{"compound": "FeW3", "space_group": "Fm-3m", "method": "PBEsol", "frequency of the lowest Γ-point optical mode (negative values denote imaginary frequencies) [1/cm]": 155.0}
{"compound": "Cd2HgSTe2", "space_group": "Imm2", "method": "LDA", "frequency of the lowest Γ-point optical mode (negative values denote imaginary frequencies) [1/cm]": 22.05}
{"compound": "InGaS3", "space_group": "R32", "method": "PBE", "frequency of the lowest Γ-point optical mode (negative values denote imaginary frequencies) [1/cm]": 63.72}
{"compound": "FeCu4Al5", "space_group": "C2/m", "method": "EAM (force field)", "remark": "doubtful: it relaxed to a cell whose proportions differ from the given one's by over 8%", "frequency of the lowest Γ-point optical mode (negative values denote imaginary frequencies) [1/cm]": -47.62}
{"compound": "TiRuO4", "space_group": "P-421m", "method": "MACE-MPA-0 (machine-learned potential)", "frequency of the lowest Γ-point optical mode (negative values denote imaginary frequencies) [1/cm]": 90.61}
{"compound": "PbCd4Se5", "space_group": "Imm2", "method": "PET-MAD-S 1.6 (machine-learned potential)", "frequency of the lowest Γ-point optical mode (negative values denote imaginary frequencies) [1/cm]": 15.08}
{"compound": "Co2AgCu", "space_group": "Cm", "method": "SevenNet-0 (machine-learned potential)", "remark": "doubtful: it relaxed to a cell whose proportions differ from the given one's by over 8%", "frequency of the lowest Γ-point optical mode (negative values denote imaginary frequencies) [1/cm]": 83.64}
{"compound": "GaBNSb", "space_group": "P3m1", "method": "PET-MAD-S 1.6 (machine-learned potential)", "frequency of the lowest Γ-point optical mode (negative values denote imaginary frequencies) [1/cm]": 90.36}
{"compound": "ordered AlP0.6As0.4", "space_group": "Imm2", "method": "PET-MAD-S 1.6 (machine-learned potential)", "frequency of the lowest Γ-point optical mode (negative values denote imaginary frequencies) [1/cm]": 82.99}
{"compound": "Al2NP", "space_group": "P3m1", "method": "PBE", "frequency of the lowest Γ-point optical mode (negative values denote imaginary frequencies) [1/cm]": 145.7}
{"compound": "PbSiCS", "space_group": "R3m", "method": "PBEsol+D3", "frequency of the lowest Γ-point optical mode (negative values denote imaginary frequencies) [1/cm]": 82.64}
{"compound": "TiGaSb", "space_group": "Fdd2", "method": "PET-OMat-S (machine-learned potential)", "frequency of the lowest Γ-point optical mode (negative values denote imaginary frequencies) [1/cm]": 71.92}
{"compound": "ordered Mg0.5Zn0.5F2", "space_group": "P-421m", "method": "SevenNet-l3i5 (machine-learned potential)", "frequency of the lowest Γ-point optical mode (negative values denote imaginary frequencies) [1/cm]": 76.38}
{"compound": "CoCu2", "space_group": "I4/mmm", "method": "SevenNet-l3i5 (machine-learned potential)", "frequency of the lowest Γ-point optical mode (negative values denote imaginary frequencies) [1/cm]": 151.6}
{"compound": "LuNiZnIn", "space_group": "F-43m", "method": "PET-OMat-S (machine-learned potential)", "frequency of the lowest Γ-point optical mode (negative values denote imaginary frequencies) [1/cm]": 97.36}
{"compound": "CdHgZnS3", "space_group": "Cm", "method": "PBE", "frequency of the lowest Γ-point optical mode (negative values denote imaginary frequencies) [1/cm]": 34.64}
{"compound": "KAgSiO3", "space_group": "C2/c", "method": "PBEsol", "frequency of the lowest Γ-point optical mode (negative values denote imaginary frequencies) [1/cm]": -41.88}
{"compound": "ZrTiN", "space_group": "Cmmm", "method": "PET-OMAD-S (machine-learned potential)", "frequency of the lowest Γ-point optical mode (negative values denote imaginary frequencies) [1/cm]": 136.3}
{"compound": "TaMoC2", "space_group": "P-6m2", "method": "PBEsol", "frequency of the lowest Γ-point optical mode (negative values denote imaginary frequencies) [1/cm]": 160.2}
{"compound": "TaSi3C4", "space_group": "P3m1", "method": "PET-OMat-S (machine-learned potential)", "frequency of the lowest Γ-point optical mode (negative values denote imaginary frequencies) [1/cm]": 88.76}
{"compound": "AgGaBr4", "space_group": "C2/m", "method": "PBE+D3(BJ)", "frequency of the lowest Γ-point optical mode (negative values denote imaginary frequencies) [1/cm]": 41.51}
{"compound": "Ti2VCN2", "space_group": "P-3m1", "method": "PET-OMAD-S (machine-learned potential)", "frequency of the lowest Γ-point optical mode (negative values denote imaginary frequencies) [1/cm]": 165.3}
{"compound": "NbNiAl2", "space_group": "I-4m2", "method": "PET-OMat-S (machine-learned potential)", "frequency of the lowest Γ-point optical mode (negative values denote imaginary frequencies) [1/cm]": 140.4}
{"compound": "BiSb3Se4Te2", "space_group": "Pm", "method": "PET-OMAD-S+D3(BJ) (machine-learned potential)", "frequency of the lowest Γ-point optical mode (negative values denote imaginary frequencies) [1/cm]": 38.82}
{"compound": "K4ZnPAs", "space_group": "R3m", "method": "MACE-MPA-0 (machine-learned potential)", "frequency of the lowest Γ-point optical mode (negative values denote imaginary frequencies) [1/cm]": 44.60}
{"compound": "GeSb2Se2Te2", "space_group": "R3m", "method": "rev-vdW-DF2", "frequency of the lowest Γ-point optical mode (negative values denote imaginary frequencies) [1/cm]": 41.12}
{"compound": "Pb2ZrTiO6", "space_group": "Amm2", "method": "PBE", "frequency of the lowest Γ-point optical mode (negative values denote imaginary frequencies) [1/cm]": 45.34, "⟨ε∞⟩": 6.049, "polarization-averaged long-wavelength refractive index": 2.459, "expt.": "PbZr0.5Ti0.5O3 (alloy, P4mm): refractive index = 2.54 (film, ellipsometry at 633 nm); PbZr0.5Ti0.5O3 (perovskite, P4mm): electronic permittivity = 5.64 (film, spectroscopic ellipsometry)"}
{"compound": "Nb2WCN2", "space_group": "P3m1", "method": "PBE", "frequency of the lowest Γ-point optical mode (negative values denote imaginary frequencies) [1/cm]": 149.3}
{"compound": "CoNi2", "space_group": "P-3m1", "method": "PBEsol", "frequency of the lowest Γ-point optical mode (negative values denote imaginary frequencies) [1/cm]": 125.3}
{"compound": "HfCoSi", "space_group": "F-43m", "method": "PET-OMat-S (machine-learned potential)", "frequency of the lowest Γ-point optical mode (negative values denote imaginary frequencies) [1/cm]": 200.0}
{"compound": "ordered ZnSe0.5Te0.5", "space_group": "Pmn21", "method": "Stillinger-Weber (force field)", "frequency of the lowest Γ-point optical mode (negative values denote imaginary frequencies) [1/cm]": 76.10}
{"compound": "CoNiB2", "space_group": "Amm2", "method": "PET-OMat-S (machine-learned potential)", "frequency of the lowest Γ-point optical mode (negative values denote imaginary frequencies) [1/cm]": 226.8}